{"compound": "Co", "space_group": "Fm-3m", "method": "GGA-PBE", "elastic modulus C12 [GPa]": 172.2, "elastic modulus C44 [GPa]": 144.3, "largest on-site spin moment [Bohr magnetons]": 1.670, "ν (Hill average)": 0.294, "isotropic aggregate VP [km/s]": 6.202, "transverse acoustic velocity vT in polycrystalline form [km/s]": 3.347, "observed": "C12 = 160 GPa (298 K), C44 = 92 GPa (298 K), Poisson's ratio = 0.337 (β (fcc), 298 K); Co (P63/mmc): longitudinal speed of sound = 5.73 km/s (298 K), transverse speed of sound = 3000 m/s; Co (cubic close-packed (fcc), nanocrystalline, Fm-3m): ordered moment = 1.8 μB (film, 21.6 nm, for Co, 300 K, SQUID magnetometry)"}
{"compound": "bcc Fe", "space_group": "Im-3m", "system": "b.c.c. input cell", "method": "GGA-PBE", "elastic modulus C12 [GPa]": 145.4, "elastic modulus C44 [GPa]": 98.62, "largest on-site spin moment [Bohr magnetons]": 2.165, "observed": "C12 = 140 GPa (α, 298 K), C44 = 116 GPa (bcc, 250 K), ordered moment = 2.2 μB (for Fe, neutron scattering)"}
{"compound": "Ni", "method": "GGA-PBEsol", "elastic modulus C12 [GPa]": 185.3, "elastic modulus C44 [GPa]": 152.0, "largest on-site spin moment [Bohr magnetons]": 0.709, "ν (Hill average)": 0.294, "isotropic aggregate VP [km/s]": 6.366, "transverse acoustic velocity vT in polycrystalline form [km/s]": 3.441, "observed": "C12 = 154.9 GPa (fcc, 298 K), C44 = 124.7 GPa (fcc), ordered moment = 0.6 μB (fcc, for Ni, 0 K, neutron diffraction), Poisson's ratio = 0.31 (fcc), longitudinal speed of sound = 5.63 km/s (polycrystal, 293 K), transverse speed of sound = 3 km/s (isotropic)"}